Sr2P2S6·10H2O (P-1): theory against experiment

### Volume
| source | value | notes |
|---|---|---|
| r2SCAN+rVV10 | 11.52 Å³/atom | calculated |
| experiment | 11.92 Å³/atom | 223 K, diffraction |